According to GGA-PBE, ZrGeO4 (I41/a) has a G_VRH of 84.11 GPa, a Young's modulus E in the Hill approximation of 221.6 GPa, an elastic stiffness c11 of 380.5 GPa, an elastic stiffness c12 of 161.2 GPa and an elastic stiffness c13 of 123.1 GPa.
At the MEAM (force field) level, hcp Ni shows a G_VRH of 94.93 GPa, a Young's modulus E in the Hill approximation of 243.6 GPa, a total energy with respect to the face-centered cubic phase of 20.68 meV per atom, a polycrystalline Poisson's ratio ν (Hill average) of 0.283, a polycrystalline longitudinal elastic wave velocity v_l of 5.933 km/s and an aggregate shear-wave velocity V_S of 3.264 km/s. Experiment gives Ni (Fm-3m) a Young's modulus of 210 GPa (298 K) and a transverse speed of sound of 3 km/s (polycrystal, 295 K). Experiment gives Ni (fcc, Fm-3m) a shear modulus of 76 GPa and a longitudinal speed of sound of 5777 m/s (polycrystal). Experiment gives Ni (phase not stated) a Poisson's ratio of 0.31 (298 K, typical handbook value, wrought metal).